DFT results

According to PBE, the (100) surface of HfTiO4 (I-4m2) (5.8 Å film) has an electron affinity of 3.94 eV. At the TPSS level, the (010) surface of AlBN2 (Pmc21) (20.1 Å film) shows an electron affinity of 3.04 eV. According to PBE+D3(BJ), LiGaS₂(101̄0) (P3̄m1, no. 164) (film 12.2 angstroms in thickness) has an electron affinity of 4.71 eV. According to PBE+D3, the (11-20) surface of MgGeN2 (P3m1) (9.6 Å film) has an electron affinity of 3.84 eV. At the LDA level, alpha-cristobalite SiO₂(001) (P4₁2₁2, no. 92) (film 5.3 angstroms in thickness) shows an electron affinity of 4.74 eV. Experiment gives SiO2 (phase not stated) an electron affinity of 0.9 eV. At the PBEsol+D3(BJ) level, a sheet of BiSbOS2 (remark: doubtful) shows an electron affinity of 3.18 eV. At the PBE level, B3 AlSb(110) (film 8.8 angstroms in thickness) shows an electron affinity of 4.04 eV. Experiment gives it an electron affinity of 3.6 eV (single crystal, (110) face, 300 K). According to PBE, GaAl₂As₂P(010) (Cm, no. 8) (film 6.0 angstroms in thickness) has an electron affinity of 4.96 eV. At the PBEsol level, Ge₃Si(010) (Imm2, no. 44) (H-passivated thin film, t = 6.5 Å) shows an electron affinity of 3.66 eV. At the PBE level, VSiC₂(112̄0) (P3m1, no. 156) (film 7.8 angstroms in thickness) shows an electron affinity of 4.15 eV. According to PBE+D3(BJ), a free-standing 2D crystal of BiSbTe₃ (R3m, no. 160) (3 ML) (remark: doubtful) has an electron affinity of 4.44 eV. At the PBEsol level, Ga₃PAsSb(112̄0) (P3m1, no. 156) (film 4.1 angstroms in thickness) shows an electron affinity of 3.65 eV. At the PBE level, the (010) surface of Ga3AlAs4 (Cm) (9.9 Å film) shows an electron affinity of 3.71 eV. At the rVV10 level, a free-standing 2D crystal of Ge₂NBr (Pmn2₁, no. 31) (thickness 1 layer) shows an electron affinity of 4.53 eV. At the LAK level, GaAlNP(112̄0) (P3m1, no. 156) (film 3.5 angstroms in thickness) shows an electron affinity of 2.89 eV. At the PBEsol level, zinc-blende SnC(110) (F4̄3m, no. 216) (H-passivated thin film, t = 8.9 Å) shows an electron affinity of 2.77 eV. At the PBE+D3(BJ) level, the (110) surface of zinc-blende InSb (F-43m) (4.7 Å film) shows an electron affinity of 3.77 eV. Measurements on it find an electron affinity of 4.59 eV (single crystal, (110) face, photoelectric threshold minus gap). According to HSE06@PBE, Si(001) (C2/m, no. 12) (H-passivated thin film, t = 14.1 Å) has an electron affinity of 3.71 eV. According to LDA, Bi₂Sb₂Se₃Te₃(010) (Cm, no. 8) (film 6.3 angstroms in thickness) has an electron affinity of 4.37 eV. According to revPBE, MgHgS₂(112̄0) (R3m, no. 160) (film 8.3 angstroms in thickness) has an electron affinity of 4.32 eV. According to PBEsol, ZrSe₂(100) (Pca2₁, no. 29) (film 6.7 angstroms in thickness) has an electron affinity of 3.39 eV. Experimentally, ZrSe2 (P-3m1) has an electron affinity of 5.02 eV ((001) face, photoemission threshold minus known band gap). According to HSE06, Cd₂AsCl(112̄0) (P3m1, no. 156) (film 4.4 angstroms in thickness) has an electron affinity of 3.40 eV. According to RPBE, SnGeN₂(010) (Ima2, no. 46) (film 7.8 angstroms in thickness) has an electron affinity of 3.25 eV. At the PBEsol level, CdMnZnTe₃(010) (Imm2, no. 44) (film 4.4 angstroms in thickness) shows an electron affinity of 4.07 eV.